Computed values

N₂Ti₃ (No. 167)
functional: r2SCAN
density: 5.12 g/cm³
cohesive energy: 6.35 eV/atom
states at Fermi level: 0.39 per eV per atom

CaO₂V (No. 166), pair: Ca V
functional: PET-OMATPES, in a cluster expansion on structures that the potential relaxed and DFT didn't
disordering temperature by a learned potential's cluster expansion: 1098 K
temperature of full disorder by a learned potential's cluster expansion: 1119 K
share of antisites at 1000 K by a learned potential's cluster expansion: 5.9 %
ordering energy by a learned potential's cluster expansion: 36 meV per atom

CoHf2N2 (I4/mmm)
functional: r2SCAN
largest atomic moment: 1.02 μB
magnetisation: 0.16 T
size of the spin polarisation at Fermi level: 80 %
lead of parallel spins over the best other order: 19 meV per magnetic atom

ordered Cs₁.₅Rb₀.₅Te (No. 26)
functional: r2SCAN
formation energy: -1.24 eV/atom

O₆Sb₂Tl (No. 162)
functional: r2SCAN
formation energy: -1.34 eV/atom

gupeiite (triiron silicide)
functional: r2SCAN
states at Fermi level: 0.689 per eV per atom

Cu₂S₅Si₂ (No. 1)
functional: HSEsol
calculated band gap: 2.76 eV

BaHf₂O₆Sr (No. 51)
functional: r2SCAN
net magnetic moment: 0.00 μB/atom

BaCINO (No. 62)
functional: HSE06
calculated band gap: 5.66 eV

Mn5Sb2O12 (I41/acd)
functional: r2SCAN
calculated band gap: 0.90 eV

Al₂SrTe₄ (No. 125)
functional: PBE
density: 4.55 g/cm³
cohesive energy: 3.44 eV/atom

AsF₈Mn (No. 44)
functional: r²SCAN+U+rVV10
calculated least direct gap: 3.06 eV

GdZnSi (P-6m2)
functional: r2SCAN
largest atomic moment: 7.18 μB
magnetisation: 1.43 T
size of the spin polarisation at Fermi level: 16 %
lead of parallel spins over the best other order: 5 meV per magnetic atom

AgF₆U (No. 148)
functional: r²SCAN+U
remark: the magnetic order is undecided
largest atomic moment: 0.89 μB
magnetisation: 0.08 T
lead of parallel spins over the best other order: 0.0 meV per magnetic atom

KTl₂ (No. 191)
functional: r2SCAN
formation energy: -0.14 eV/atom

ORb₂SZn (No. 36)
functional: PBE
density: 3.45 g/cm³
energy above competing phases: 58 meV/atom
cohesive energy: 2.89 eV/atom

CuK₂NbSe₄ (No. 70)
functional: r²SCAN+rVV10
shear modulus: 9 GPa
Young's modulus: 24 GPa

Li₁₁N₅Sr₂ (No. 65)
functional: r2SCAN
density: 2.22 g/cm³
energy above competing phases: 39 meV/atom
cohesive energy: 2.97 eV/atom

D019 Ni₃Zr
functional: r2SCAN
bulk modulus: 188 GPa

Li2CaHfO4 (P2/c)
functional: r2SCAN
net magnetic moment: 0.00 μB/atom

Cr₃NO₅W (No. 1)
functional: r²SCAN+U
calculated least direct gap: 1.65 eV

BeO (P42/mnm)
functional: PBE
volume: 7.3 Å³/atom
lab value: volume = 6.97 Å³/atom (diffraction)

γ-disilver tungstate (No. 227)
functional: PBE
net magnetic moment: 0.00 μB/atom

S₃Zr₂ (No. 194)
functional: r²SCAN+rVV10
net magnetic moment: 0.00 μB/atom

BIr₆Ta₂ (No. 225)
functional: PBE
net magnetic moment: 0.00 μB/atom

ClMnO₃Sr₂ (No. 129)
functional: r2SCAN
calculated band gap: 0.00 eV

C₂LiMnO₆ (No. 13)
functional: r²SCAN+U
volume: 9.3 Å³/atom

Fe₅Li₃S₈ (No. 81), transition: Curie
functional: r²SCAN linear response
Curie-Weiss temperature by linear response: -1174 K
magnon bandwidth by linear response: 194 meV
spin-wave stiffness by linear response: 2000 meV Å²

GdMoO4Cl (C2/m)
functional: r2SCAN
capacity on filling it with Li: 75 mAh/g
mean voltage of filling it with Li: 1.59 V
largest strain on filling it with Li: 6.7 %

CsLiTe (No. 129)
functional: r²SCANh
calculated least direct gap: 3.23 eV
density: 4.18 g/cm³

Cu3AsS4 (P-43m)
functional: r2SCAN
volume: 18.2 Å³/atom
lab value: Cu3AsS4 (Pmn21): volume = 18.37 Å³/atom (diffraction)

beta-Al2TiO5 (Cmcm)
functional: HSE06
calculated least direct gap: 5.10 eV
density: 3.74 g/cm³
energy above competing phases: 18 meV/atom
lab value: density = 3.7 g/cm³